Calculated properties

crystal, space group, system, functional, remark, result, expt.
monoclinic SnHfS₂Se₂, Pm, "two-dimensional structure, 2 layers", PBE+D3(BJ), -, energy of cleavage 0.36 J m⁻², -
trigonal lanthanum yttriate(112̄0) slab, P3̄m1, 3.8 Å film, PBEsol, -, average nearest-neighbor distance 2.162 Å; slab thickness between the outermost nuclei 2.088 Å; minimum nearest-neighbour distance 2.090 Å, -
tetragonal PbGeTi₂O₆, I4mm, -, vdW-DF, doubtful: the cell and its end members may not have kept one structure, ΔE_mix vs. P4mm PbTiO₃ and P4mm GeTiO₃ -18.70 meV/atom, -
hexagonal strontium silver arsenide SrAgAs, P6₃/mmc, "neutral F interstitial defect (Fᵢ), 24-atom cell", WC, -, calculated ε(lowest unoccupied) − ε(highest occupied) 0.000 eV, -
rhombohedral titanium molybdenum carbide TiMoC₂(112̄0) slab, R3̄m, 9.1 Å film, r²SCAN, -, mean density of states in a window of roughly ±0.2 eV centred on EF 0.392 states/eV per atom, -
orthorhombic Zr-Mn-Al compound Zr₄MnAl₇, Amm2, -, r²SCAN, doubtful: it includes the strain energy of another functional's geometry, ΔE_mix vs. P63/mmc ZrMn₂ and P63/mmc ZrAl₂ -37.98 meV/atom, -
ZrN, P63/mmc, "(10-10) surface, 11.1 Å film", PBE, -, γ_surf 2.04 J m⁻², -
orthorhombic tin bismuth sulfide SnBi₂S₃, Immm, -, PBE, -, density 6.918 g/cc; average nearest-neighbor distance 2.923 Å; a 4.616 Å; cell length b 5.844 Å; unit-cell parameter c 11.26 Å; mean separation ⟨d⟩ between sulfur and its 6 closest neighbors 2.958 Å, -
tetragonal GeSiO₄, P4̄2₁m, -, PBE+D3, -, calculated band gap 3.05 eV, -
rhombohedral Ni-Pt compound NiPt(112̄0) slab, R3̄m, 8.0 Å film, PBEsol, -, γ_surf 2.42 J m⁻², -
scheelite zirconium orthogermanate, -, "neutral vacant Zr site (VZr), 24-atom cell", r²SCAN, doubtful, net magnetic moment of the simulation cell (spin only) 4.001 μ_B; largest on-site spin moment 0.660 μ_B, -
cubic ruthenium germanide RuGe(1 1 0) slab, Pm3̄m, 12.7 Å film, r²SCAN, -, γ_surf 1.38 J m⁻², -
tetragonal niobium(IV) sulfide(0 0 1) slab, P4₂/mnm, 6.6 Å film, PBEsol, -, γ_surf 0.96 J m⁻², -
monoclinic SnSi₃Ge₄, Cm, "neutral Si-on-Ge antisite (SiGe) (site 2 of 4), 32-atom cell, from the pure elements", MACE-MPA-0 (machine-learned potential), -, formation energy -0.04 eV, -
wurtzite cadmium(II) telluride(101̄0) slab, P6₃mc, 16.2 Å film, LDA, -, calculated band gap 0.89 eV, "CdTe (P63mc): band gap 1.47 eV (film, UV-Vis absorption)"
monoclinic tantalum niobium oxide TaNbO₅(0 1 0) slab, Cm, 5.8 Å film, vdW-DF-C09, -, "calculated direct gap Eg,dir 2.424 eV", -
tetragonal titanium(II) hydride, -, "O replacing H (OH), 6.25% O", r²SCAN, -, a 3.152 Å; unit-cell parameter c 4.458 Å; average nearest-neighbor distance at the 10-coordinate dopant site 2.152 Å; relative change in volume per atom 3.649 %, -
Pt6InSb, P4/mmm, "neutral Sb vacancy, 32-atom cell", PBEsol, -, mean density of states in a window of roughly ±0.4 eV centred on EF 0.607 states/eV per atom, -
monoclinic iridium cobalt silicide IrCoSi₂, P2₁, "neutral vacant Si site (VSi) (next to 3 Co, 4 Ir and 6 Si), 32-atom cell, from the pure elements", PBE, -, formation energy 1.57 eV, -
hexagonal zirconium cobalt silicide ZrCo₆Si₆, P6/mmm, -, PET-OMat-S (machine-learned potential), -, elastic modulus C44 108.5 GPa; max. Γ phonon freq. (computed cell) 511.3 cm^-1; Poisson's ratio (Voigt–Reuss–Hill average) 0.245; aggregate compressional wave velocity VP 7.526 km s⁻¹; transverse acoustic velocity vT in polycrystalline form 4.373 km s⁻¹; Debye temperature from elastic constants 629.9 K, -
monoclinic Sn₃Ge₂SiN₈, Pm, -, PBEsol, -, polycrystalline shear modulus in the Voigt-Reuss-Hill approximation 48.72 GPa; E_VRH 130.7 GPa; Poisson's ratio (Voigt–Reuss–Hill average) 0.341; estimated Vickers hardness (empirical correlation) 7.357 GPa, -
Fe3Pt, -, "(111) film, about 9 Å thick", PBE, -, mean density of states in a window of roughly ±0.2 eV centred on EF 1.213 states/eV per atom; degree of spin polarisation around EF -76.88 %; largest on-site spin moment 2.854 μ_B, -
Ga4As3P, P-43m, -, HSE06@PBE, -, calculated largest eigenvalue gap in the neighborhood of the Fermi level 1.583 eV; calculated ε(lowest unoccupied) − ε(highest occupied) 1.583 eV, "Ga4As3P (alloy, F-43m): band gap 1.72 eV (film, photoluminescence)"
rhombohedral HfTiCN, R3m, "neutral N-on-C antisite (NC), 28-atom cell", PBEsol, -, mean density of states in a window of roughly ±0.4 eV centred on EF 0.299 states/eV per atom, -